Simulation summary

W3Mo2 (space group C2/m), +1.6% biaxial strain in the (001) plane, other dimensions held by DFT-PBEsol -> calculated band gap E_g 0.00 eV
Ga4Se3S (space group P3m1) by r²SCAN+D3(BJ) -> calculated band gap E_g 1.56 eV
ZrSiC2 (space group R3m), uniaxial ε_[0001] = +2.25%, ε_⊥ = 0 by DFT-PBEsol -> calculated band gap E_g 0.89 eV
CsCl-type FeAl, biaxial ε_∥ = +2%, (110) plane by MEAM (force field) -> cell volume per atom 12.7 Å3/atom; vs experiment: unstrained FeAl (Pm-3m): volume = 12.32 Å³/atom (diffraction)
MgZn2Se3 (space group P3m1), at the lattice parameters of MgZn2S3 by HSE06@PBE -> calculated band gap E_g 3.24 eV
Na2AgSbBr6 (space group Fm-3m) by DFT-PBEsol -> cell volume per atom 32.9 Å3/atom
MgZnO2 (space group C2/m) by DFT (r2SCAN) (remark: without LO-TO splitting) -> highest phonon wavenumber at q = 0 (without LO–TO splitting) 593 cm⁻¹
Ag2LiCl2Br (space group P3m1) by DFT-PBEsol -> conduction-band effective mass 0.29 mₑ
LaNi3Pb2 (space group P6/mmm), P = 1.5 GPa by DFT-PBEsol -> DOS near E_F (about ±0.2 eV) 1.121 states/eV per atom
PbSi2N4 (space group I-42d) by GFN1-xTB (tight binding) -> lowest Γ-point phonon frequency excluding acoustic modes (imaginary reported as negative) 86.54 cm⁻¹
Hg3Zn2CdS3Se3 (space group P31m) by DFT (r2SCAN) -> mass per unit volume 6.448 g/cm3, mean NN distance 2.458 angstrom, unit-cell edge length a 7.187 angstrom, lattice parameter c 6.782 angstrom, ⟨d_NN⟩ (Hg site, 4-fold coordination) 2.588 angstrom
LiMoP2O8 (space group P21/c) by WC (remark: doubtful: the gap is so narrow that the bands may be crossed or inverted) -> calculated band gap E_g 0.09 eV
GeSi4C4Sn (space group P3m1) by MACE-MPA-0 (machine-learned potential) (remark: doubtful: it relaxed to a cell whose proportions differ from the given one's by over 8%) -> single-crystal elastic constant C44 42.84 GPa, Poisson's ratio (Voigt–Reuss–Hill average) 0.318, Vickers hardness predicted by an empirical model 8.078 GPa, polycrystalline longitudinal elastic wave velocity v_l 6.788 km s⁻¹, speed of sound (shear waves, polycrystal) 3.505 km s⁻¹, Debye characteristic temperature from elastic data 491.7 K
Sn2Pb3CGe4 (space group R3m) by PET-MAD-S 1.6 (machine-learned potential) -> bulk modulus B 53 GPa
MgSiO3 (space group R32), +1.2% [1-100] uniaxial strain by DFT-PBE -> cell volume per atom 9.0 Å3/atom; vs experiment: unstrained MgSiO3 (Pbca): volume = 10.41 Å³/atom (diffraction)
CrMnTe2 (space group R3m) by BLYP -> enthalpy of formation -0.11 eV atom⁻¹
RuCuAl4 (space group I422) by DFT-PBE -> cell volume per atom 15.5 Å3/atom
Hf2ZrSe3Te3 (space group P3m1), biaxial ε_∥ = +0.5%, (0001) plane by PBE+D3(BJ) -> cell volume per atom 26.8 Å3/atom
Ta2O5 (space group I4/mmm) by optB88-vdW -> enthalpy of formation -2.96 eV atom⁻¹; vs experiment: Ta2O5 (phase not stated): formation enthalpy = -489 kcal/mol (298 K)
CrN (space group I4/mmm), biaxial ε_∥ = -3%, (001) plane by DFT (LDA) -> net magnetization 0.00 μB/atom
MgS (space group P6_3mc), biaxial ε_∥ = -3%, (0001) plane by DFT-PBEsol -> cell volume per atom 21.8 Å3/atom; vs experiment: unstrained MgS (Fm-3m): volume = 17.61 Å³/atom (diffraction)
CoPdNi (space group P3m1) by PW91 -> net magnetization 0.92 μB/atom
W3MoGeSi7 (space group Cm) by optB88-vdW (remark: doubtful: it includes the strain energy of another functional's geometry) -> enthalpy of formation -0.13 eV atom⁻¹
NaMo6Se8 (space group R-3), at 2 GPa by GFN1-xTB (tight binding) -> cell volume per atom 19.5 Å3/atom; vs experiment: NaMo6Se8 (R-3) at ambient pressure: volume = 20.66 Å³/atom (300 K, diffraction)